Simulation summary

Task: estimate the r²SCAN+D3(BJ) result for In2PAs [R3m].
Answer: electron effective mass 0.04 electron masses

Q: What does DFT (PBE) give for Ca2ZnGe3H2 [Pm] ((100) biaxial strain, ε = +1.6%)?
A: The longest distance from Zn to its first shell of neighbours is 1.752 Å and the strain normal to the (100) plane is -1.071 %.

Q: What does PET-OMat-S (machine-learned potential) give for actinium tribromide [P6_3/m]?
A: The volume is 34.6 Å³ per atom.
Experiment gives it a volume of 33.06 Å³/atom (diffraction).

Q: What does r2SCAN meta-GGA give for ZrSnCl6 [P-31m] (remark: doubtful: it includes the strain energy of another functional's geometry)?
A: The formation energy is -1.67 eV per atom.

Q: What does PBE0@PBE give for a two-dimensional (2D) nanosheet of zirconium chloronitride (+0.75% in-plane uniaxial strain perpendicular to the shortest lattice vector)?
A: The calculated band gap is 3.82 eV.

Task: estimate the SevenNet-l3i5 (machine-learned potential) result for HfSnO4 [P2_1/c] (ε_[001] = +1%, uniaxial).
Answer: volume 12.7 Å³ per atom

Q: What does DFT (PBEsol) give for Ge3Si3N8 [P-6] ((0001) biaxial strain, ε = +2.4%)?
A: The volume is 11.8 Å³ per atom.

Q: What does PBE+D3(BJ)-ATM give for scandium orthophosphate [I-4] (at the lattice parameters of AlPO4) (remark: without LO-TO splitting)?
A: The highest zone-center phonon is 996 cm⁻¹.

Q: What does HSE06 hybrid DFT give for V4GeS8 [F-43m]?
A: The largest spin moment on one atom is 1.260 μB.
In experiments on it, the ordered moment is 0.5 μB (for V, neutron diffraction).

Q: What does r2SCAN meta-GGA give for lithium hexafluorostannate [P-31m] (+1% [11-20] uniaxial strain, lateral dimensions fixed)?
A: The electron effective mass is 0.79 electron masses.

Q: What does DFT (PBE) give for neodymium oxyselenide [P-3m1] ((0001) biaxial strain, ε = +1%) (remark: doubtful)?
A: The energy relative to the unstrained cell is 1.807 meV/atom.

Q: What does DFT (PBEsol) give for KLi4NbO5 [P-1] (+3% biaxial strain in (001), no Poisson relaxation) (remark: doubtful)?
A: The hole mass (harmonic mean over directions) is 3.140 m_e.